Computed values

## TiMo2Ru (I4/mmm)
DFT-PBEsol results
cell volume per atom: 14.8 Å³ per atom

## ZnWO4 (P2/c)
PET-OMAD-S (machine-learned potential) results
cell volume per atom: 10.9 Å³ per atom
experiment: volume = 11.07 Å³/atom (293 K, diffraction)

## Sc2In2AlN5 (R-3m), at 4.5 GPa
optB88-vdW results
cell volume per atom: 11.4 Å³ per atom

## NaZn2AlO4 (I-42m)
r2SCAN+D4 results
cell volume per atom: 11.7 Å³ per atom

## Ti6O (P-31m), biaxially strained by -1% in the (11-20) plane
GFN1-xTB (tight binding) results
cell volume per atom: 15.7 Å³ per atom
experiment: unstrained Ti6O (P-31m): volume = 15.43 Å³/atom (diffraction)

## Sc2GeSe4 (Fd-3m)
DFT-r2SCAN results
cell volume per atom: 25.8 Å³ per atom

## GaAs, +1.5% [001] uniaxial strain
GFN1-xTB (tight binding) results
cell volume per atom: 24.2 Å³ per atom
experiment: unstrained GaAs (F-43m): volume = 22.59 Å³/atom (diffraction)

## ScCuAg (I4mm)
DFT-r2SCAN results
cell volume per atom: 16.7 Å³ per atom

## GeSn4C (Cm), at 1.5 GPa
DFT-r2SCAN results
cell volume per atom: 25.1 Å³ per atom

## ZrPtSi (Pnma)
PET-OMAD-S (machine-learned potential) results
cell volume per atom: 16.0 Å³ per atom
experiment: volume = 16.17 Å³/atom (295 K, diffraction)

## Mo2ReSSe5 (Cm), -1.6% biaxial strain in the (001) plane
HSE06+D3(BJ) results
cell volume per atom: 17.9 Å³ per atom

## In4AlSbP4 (Imm2)
DFT-PBEsol results
cell volume per atom: 26.0 Å³ per atom

## GdInO3 (R-3c)
DFT-PBEsol results
cell volume per atom: 13.3 Å³ per atom
experiment: GdInO3 (P63cm): volume = 14.27 Å³/atom (273 K, diffraction)

## CdHg4Se2Te3 (R3m)
DFT-r2SCAN results
cell volume per atom: 33.0 Å³ per atom

## PdAgC2 (P6_3/mmc)
DFT (LDA) results
cell volume per atom: 12.0 Å³ per atom

## Rb2Sn2PSb (P3m1)
DFT-HSE06 results
cell volume per atom: 35.2 Å³ per atom

## cubic BaFeO3 (Pm-3m), at 1.5 GPa
WC results
cell volume per atom: 11.8 Å³ per atom
experiment: BaFeO3 (R3m) at ambient pressure: volume = 13.08 Å³/atom (293 K, diffraction)

## Co6ZnGaSn4 (P6/mmm)
DFT-r2SCAN results
remark: doubtful
cell volume per atom: 16.4 Å³ per atom

## Au4Se4Br3Cl (P1)
HSE06+D3(BJ) results
cell volume per atom: 26.2 Å³ per atom

## LaRh (P2_1/m)
DFT-PBEsol results
cell volume per atom: 22.6 Å³ per atom

## Mg3BN3 (P4/mmm), biaxially strained by +3% in the (001) plane
DFT-r2SCAN results
cell volume per atom: 11.1 Å³ per atom
experiment: unstrained Mg3BN3 (P63/mmc): volume = 12.46 Å³/atom (diffraction)

## AlB4N3P2 (Imm2)
DFT-r2SCAN results
cell volume per atom: 9.4 Å³ per atom

## Au2In (Fd-3m)
r2SCAN+rVV10 results
cell volume per atom: 19.9 Å³ per atom

## Ga2AsSb (P3m1)
DFT (LDA) results
cell volume per atom: 25.0 Å³ per atom

## KNa2TlBrCl3 (Pm)
DFT-HSE06 results
cell volume per atom: 28.8 Å³ per atom

## Mg3AlGaO6 (R3m)
MACE-MPA-0 (machine-learned potential) results
cell volume per atom: 11.3 Å³ per atom

## Bi3SbP4S4 (P1)
r2SCAN+D3(BJ) results
cell volume per atom: 26.5 Å³ per atom

## Li2CdSnS4 (I-42m), +1.5% biaxial strain in the (001) plane
DFT-r2SCAN results
cell volume per atom: 22.9 Å³ per atom
experiment: unstrained Li2CdSnS4 (Pmn21): volume = 22.48 Å³/atom (296 K, diffraction)

## InGa3As2Sb2 (R3m), biaxially strained by -1.5% in the (11-20) plane
PET-OMat-S (machine-learned potential) results
cell volume per atom: 27.9 Å³ per atom

## Ti2NbSi2 (P4/mbm)
HSE12s+SOC results
cell volume per atom: 15.1 Å³ per atom

## NbAu (P2_1/m)
DFT-PBEsol results
cell volume per atom: 17.2 Å³ per atom

## MgInAlO4 (R3m)
r2SCAN+rVV10 results
cell volume per atom: 11.1 Å³ per atom